Calculations on indium gallium sulfide (InGa3S4) (space group #156) with HSE06@PBE yield a computed band gap of 2.2 eV.
With MS2, we obtain for AuAg (space group R-3m) a computed band gap of 0.0 eV.
Calculations on lithium titanium oxide (LiTi3O4) (space group #65) (at 10 GPa) with r2SCAN yield a density of states within about 0.2 eV of the Fermi level of 0.399 states/eV per atom.
With PET-OMAD-S (machine-learned potential), we obtain for Ga3N2P (space group #156) (-2% biaxial strain in the (0001) plane) a volume of 14 Å³/atom.
Calculations on ZrGeO4 (space group #115) with GW (G0W0@PBEsol) yield a computed smallest direct gap of 2.247 eV.
With r2SCAN, we obtain for ZrSnGe4Si2O16 (space group #8) (-0.8% uniaxial strain along [001]) a lattice constant a of 8.926 Å, a lattice constant b of 5.839 Å, a lattice constant c of 9.912 Å, a density of 5.812 g/cm³, a mean distance to the nearest neighbour of 1.860 Å and a shortest distance from Zr to its first shell of neighbours of 2.014 Å.
With PBE, we obtain for cadmium zinc sulfide (CdZn3S4) (space group #156) (-0.75% biaxial strain in the (10-10) plane) a static dielectric constant of 9.
Calculations on zinc-blende InSb (space group F-43m) (+1% uniaxial strain along [110]) with WC yield a volume of 34 Å³/atom. As measured, unstrained InSb (F-43m) has a volume of 34.12 Å³/atom (diffraction).